Computed values

compound & symmetry & case & measured & method & remark & result \\
\hline
D019 Ti$_3$Ga & P6$_3$/mmc, #194 & - & - & AM05 & doubtful: it includes the strain energy of another functional's geometry & formation energy from the elements -0.4 eV atom⁻¹ \\
VOsPt$_2$ & P4/mmm, #123 & - & - & DFT (PBEsol) & - & lowest zone-centre optic mode frequency (negative when imaginary) 94.68 cm-1 \\
Pd$_{10}$CdIn & C2/m, #12 & - & - & PET-OMAD-S (machine-learned potential) & - & formation energy from the elements -0.2 eV atom⁻¹ \\
YScIn$_2$N$_4$ & P4mm, #99 & - & - & DFT (PBEsol) & doubtful & relative permittivity ε$_r$ (electronic contribution, averaged over directions) 10.08; polarization-averaged long-wavelength refractive index 3.175 \\
L12 MnNi$_3$ & Pm$\bar{3}$m, #221 & - & ordered moment = 3.2 μB (for Mn, ordered alloy) & hybrid DFT (HSE06) & - & DOS near E$_F$ (about ±0.2 eV) 0.270 states/eV per atom; spin polarization near E$_F$ -41.36 %; max. atomic spin moment m$_s$ 3.949 μ_B \\
In$_2$GaAsBi$_2$ & Imm2, #44 & - & - & PET-MAD-S 1.6 (machine-learned potential) & metallic, and in good metals electrons carry most of the heat; the lattice part leaves out scattering by electrons, so may be too high & lowest zone-centre optic mode frequency (negative when imaginary) 36.46 cm-1; κ$_l$,avg (300 K) 5.290 W/m-K; isotopically pure lattice thermal conductivity κ$_{pure}$ at 300 K, averaged over x, y and z 5.297 W/m-K \\
Sn2CuIn & P4/mmm & on the lattice of Ag2CuIn & - & DFT (PBEsol) & without LO-TO splitting & top zone-centre optical mode 241 cm-1 \\
3R-YCuO$_2$ & - & (11$\bar{2}$0) in-plane biaxial strain of -2% & unstrained YCuO2 (phase not stated): optical gap = 3.5 eV & DFT (PBEsol) & - & theoretical band gap E$_g$ 2.4 eV \\
RbCs2TeF & P4/mmm & - & - & DFT (PBEsol) & - & formation energy from the elements -1.7 eV atom⁻¹ \\
Lu$_2$ZrIn & P4/mmm, #123 & - & - & hybrid DFT (HSE06) & - & Debye temperature (elastic) 244.9 K \\
ZnZr$_3$ & Pmm2, #25 & - & - & MS1 & - & theoretical band gap E$_g$ 0.0 eV \\
CoPt$_8$ & I4/mmm, #139 & (001) in-plane biaxial strain of +0.75% & - & HSE03 & - & theoretical band gap E$_g$ 0.0 eV \\
Cu$_2$SnSb & R3m, #160 & cell parameters taken from Au$_2$SnSb & - & DFT (r2SCAN) & doubtful: a control may not isolate what it is meant to, or may not be quite as described & DOS near E$_F$ (about ±0.2 eV) 0.427 states/eV per atom; mean Fermi velocity ⟨v$_F$⟩ 6.926 10⁵ m/s; orientationally averaged unscreened plasma frequency 5.098 eV; bare in-plane plasma frequency ω$_p$,ab 5.763 eV; intraband plasma frequency ω$_p$ (E ∥ c) 3.394 eV; orientationally averaged ρλ figure of merit 15.12 10⁻¹⁶ Ω m² \\
CrB-type YGe & - & (001) in-plane biaxial strain of +0.8% & - & DFT (PBEsol) & - & V/N 22 Å³ per atom \\
CdGa$_2$S$_3$Se & P1, #1 & - & - & hybrid DFT (HSE06) & - & formation energy from the elements -0.8 eV atom⁻¹ \\
Hf$_5$Cd & P4/mmm, #123 & +1% uniaxial deformation along [100] & - & DFT (r2SCAN) & - & lowest zone-centre optic mode frequency (negative when imaginary) 55.01 cm-1 \\
Sr$_2$AuP & Fm$\bar{3}$m, #225 & - & - & PBEsol+D3 & - & incompressibility 54 GPa \\
BaMgC$_4$ & Cmmm, #65 & - & - & hybrid DFT (HSE06) & - & theoretical lowest direct bandgap 3.458 eV \\
Rh$_3$Pd$_2$PtO$_6$ & C2/m, #12 & - & - & hybrid DFT (HSE06) & - & formation energy from the elements -0.8 eV atom⁻¹ \\
ordered Cs$_{0.5}$Rb$_{0.5}$O & Imm2, #44 & - & - & DFT (PBEsol) & - & theoretical band gap E$_g$ 1.7 eV \\
pyrite-type silica & - & at 3 GPa & SiO2 (amorphous, fused quartz fiber) at ambient pressure: density = 2.2 g/cm³ & DFT (r2SCAN) & - & a-axis lattice constant 4.431 Å; crystal density 4.588 g/cc; avg. NN distance r$_{NN}$ 1.811 Å; d$_{min}$(Si–first shell) 1.811 Å; distance from Si to its farthest first-shell neighbor 1.811 Å; volume change -0.836 % \\
iron monosilicide & Pm$\bar{3}$m, #221 & - & FeSi (cubic B20, P213): highest zone-centre phonon = 454 cm⁻¹ (single crystal, 4 K, far-infrared reflectivity) & DFT (PBEsol) & without LO-TO splitting & top zone-centre optical mode 326 cm-1 \\
CaZrIr$_2$Al & I$\bar{4}$m2, #119 & - & - & DFT (r2SCAN) & - & formation energy from the elements -0.8 eV atom⁻¹ \\
SrMoF$_6$ & P312, #149 & - & - & AM05 & without LO-TO splitting & top zone-centre optical mode 611 cm-1 \\